Calculated properties

| crystal | space group | system | lab value | method | mean atomic volume [A^3/atom] |
|---|---|---|---|---|---|
| CaBiO₂Cl | Pcca | spin polarization neglected | - | r2SCAN+rVV10 | 21.2 |
| Ce2(CN2)3 | C2/m | - | - | r2SCAN+rVV10 | 14.3 |
| LuSI | Pmmn | - | - | PBE | 37.0 |
| Sr2Cd3I10 | C2/m | - | - | HSE06+D3 | 37.8 |
| MnAlSi | Amm2 | - | - | PBE | 12.3 |
| Li₁₁Sr₂N₅ | Cmmm | - | - | r2SCAN | 13.3 |
| Pr₂Dy₃Au₄ | P6₃/mcm | - | - | r2SCAN | 26.2 |
| ZrNi₃ | Pm-3m | - | ZrNi3 (P63/mmc): volume = 13.13 Å³/atom (diffraction) | PBE | 13.2 |
| MnSnS3 | R3c | - | - | r2SCAN | 20.8 |
| ordered CuTa₀.₅Nb₀.₅O₃ | R-3 | - | - | r2SCAN | 11.0 |
| cubic cesium calcium chloride | - | - | - | r2SCAN+rVV10 | 30.9 |
| Ca₂TiO₄ | Fddd | - | - | r2SCAN | 14.3 |
| MoSCl | P2₁/m | - | - | r2SCAN+rVV10 | 20.3 |
| BeAlCrO₄ | C2/m | - | - | PBE | 8.9 |
| Fe₂CrO₃F₃ | P-1 | - | - | r2SCAN+U | 11.5 |
| Na₂NiFeO₄ | I-4 | - | - | r2SCAN+U | 13.1 |
| bismuth zinc titanate | R3 | - | - | HSE06 | 12.9 |
| Ba₃RhO₅ | Immm | - | - | r2SCAN | 16.6 |
| Mg2NiMn3O8 | C2/m | - | - | r2SCAN | 10.5 |
| B2 calcium oxide | - | - | CaO (Fm-3m): volume = 13.97 Å³/atom (293 K, diffraction) | r2SCAN+rVV10 | 12.1 |
| Co₃RhO₄(OH)₄ | Pmc2₁ | spin polarization neglected | - | r2SCAN+U+rVV10 | 8.2 |
| GdTiSi₂ | Pmn2₁ | - | - | PBE | 18.4 |
| V₃NiH₈ | Pm-3m | - | - | r2SCAN | 6.4 |
| AgBiOBr2 | P21/m | - | - | PBEsol | 21.6 |
| Mn₇O₈ | Fm-3m | - | - | r2SCAN | 11.1 |
| TaSbO₄ | C2/c | - | TaSbO4 (Pnna): volume = 13.37 Å³/atom (diffraction) | r2SCAN+D4 | 13.5 |
| Ruddlesden-Popper Sr₃Cr₂O₇ | - | - | - | r2SCAN+U | 12.3 |
| K2HfI6 | I4/m | - | - | r2SCAN+rVV10 | 40.3 |
| Ca₂FeP₂ | Ibam | - | - | PBE | 21.3 |
| La3Pd3Bi4 | I-43d | - | - | PBE | 27.0 |
| WRe₂Ni₂Os | Pmma | - | - | r2SCAN | 13.3 |
| MnVO4 | P21/c | - | - | r2SCAN+U | 9.6 |